DFT results

crystal	space group	system	lab value	method	remark	result
GaAlInH9	No. 156	-	-	PBE	-	calculated band gap E_g 0.0 eV
Si2CGe	P3m1	neutral C-on-Si antisite (next to 4 Ge), 32-atom cell	-	PBE	doubtful	DOS within ~0.4 eV of E_F 0.173 states/eV per atom
MgZn2Te3	No. 156	(11-20) facet, film 8.7 angstroms in thickness	-	LDA	doubtful: it includes the strain energy of another functional's geometry	specific surface energy 0.4 J m⁻²
IrSbS	No. 31	(100) facet, film 3.8 angstroms in thickness	-	LAK	-	valence band maximum below the vacuum level 4.8 eV
Ga2Al2N3P	No. 156	neutral N on the P site, supercell size: 32 atoms, reference: pure elements	-	PET-MAD-S 1.6 (machine-learned potential)	-	formation energy E_f -2.3 eV
ordered BiSbSe1.5Te1.5	No. 6	2D sheet, thickness 1 layer	-	PBE+D4	-	heat of formation -0.2 eV per atom
Al4SnSiO10	Amm2	-	-	HSE06@PBE	-	calculated band gap E_g 5.5 eV
WMo3S4Te4	P3m1	P substituting for S (site 3 of 4), 1 in 16	-	r2SCAN+rVV10	-	substitution energy 1.4 eV
ZrCrRu2	P4/mmm	(110) surface, 8.9 Å film	-	PBEsol	-	magnetic moment per atom 0.5 μB per atom
CuZnO2	No. 156	neutral O vacancy defect (site 1 of 6), supercell size: 48 atoms, reference: pure elements	-	r²SCAN	-	formation energy E_f 1.7 eV
ordered Si1.5Ge0.5C	No. 44	-	-	PBEsol	-	unit cell dimension a 3.130 Å; unit-cell edge length b 10.28 Å; cell length c 4.853 Å
NiPdSi2	Pmn21	(100) surface, 6.8 Å film	-	AM05	doubtful: it includes the strain energy of another functional's geometry	specific surface energy 1.9 J m⁻²
YScTa2O8	No. 3	-	-	r²SCAN	-	heat of formation -3.5 eV per atom
ordered Ga0.5Al1.5BAs2P	No. 8	-	-	r2SCAN+rVV10	-	harmonic mean of the directional hole effective masses 0.279 m_0
B1 MgO	-	-	band gap 7.83 eV	HSE06@PBE	-	calculated band gap E_g 6.5 eV
tetragonal CuMnAs	No. 129	neutral Mn vacancy defect, 24-atom supercell	-	PBE	-	DOS within ~0.4 eV of E_F 0.357 states/eV per atom; electron spin polarization in an energy window around E_F -6.82 %; total magnetization of the cell 4.545 Bohr magnetons; maximum spin magnetic moment on a single atom 3.523 Bohr magnetons
WMoN	No. 74	(110) facet, film 4.5 angstroms in thickness	-	r²SCAN	-	specific surface energy 2.9 J m⁻²
scheelite-type PbWO4	I41/a	-	band gap 4.7 eV (thermoluminescence and photocurrent)	HSE06@PBE	-	calculated band gap E_g 4.6 eV
W2MoN3	P3m1	Zr substituting for W (site 1 of 4), 6.25% Zr	-	r²SCAN	-	DOS within ~0.4 eV of E_F 0.612 states/eV per atom
Mn2InB2	No. 65	-	-	LDA	-	DOS within ~0.4 eV of E_F 0.762 states/eV per atom
FeAl	Pm-3m	(110) surface, 6.2 Å film	-	r²SCAN	-	DOS within ~0.2 eV of E_F 0.798 states/eV per atom; electron spin polarization in an energy window around E_F -55.44 %; maximum spin magnetic moment on a single atom 2.411 Bohr magnetons
ordered ZrSi0.5Ge0.5	No. 11	(010) facet, film 3.9 angstroms in thickness	-	PET-OMAD-S (machine-learned potential)	-	specific surface energy 1.9 J m⁻²
SnF2	No. 225	-	SnF2 (monoclinic, C2/c): Debye temperature 198.4 K (single crystal, 293 K, from elastic constants, from Hill average velocities)	PBE	-	polycrystalline P-wave velocity 4.246 km s⁻¹; transverse sound velocity v_t of the polycrystalline aggregate 1.742 km s⁻¹; Debye temperature (elastic) 229.2 K
Cu4Al3	No. 166	(11-20) facet, film 6.7 angstroms in thickness	-	PBEsol	-	DOS within ~0.2 eV of E_F 0.341 states/eV per atom
ordered Rb0.5K0.5Sn4P3O12	No. 146	-	-	LAK	doubtful: the result may have an error that comes from the set-up or the analysis	electron effective mass 1.27 m_0
PtPdSe2S2	No. 14	-	-	LDA	-	mean atomic volume 20 Å³/atom
ScCu2N2Cl	No. 187	(11-20) facet, film 6.3 angstroms in thickness	-	AM05	-	DOS within ~0.2 eV of E_F 0.740 states/eV per atom
Mg2SiGeN4	Pc	-	-	PBEsol	doubtful: it includes the strain energy of another functional's geometry	heat of formation -1.0 eV per atom
Li9BiSb2	No. 71	-	-	vdW-DF2	-	heat of formation -0.6 eV per atom
InS	No. 187	2D sheet, thickness 1 layer	-	PBE+D3(BJ)	-	cleavage energy 0.3 J m⁻²
N-phase NaNbO3	-	-	a = 5.481, c = 13.685 Å (12 K, neutron powder diffraction)	LDA	-	unit cell dimension a 5.426 Å; cell length c 13.57 Å
Ta2W2CN3	No. 35	neutral W on the Ta site, 32-atom supercell	-	LDA	-	DOS within ~0.4 eV of E_F 0.275 states/eV per atom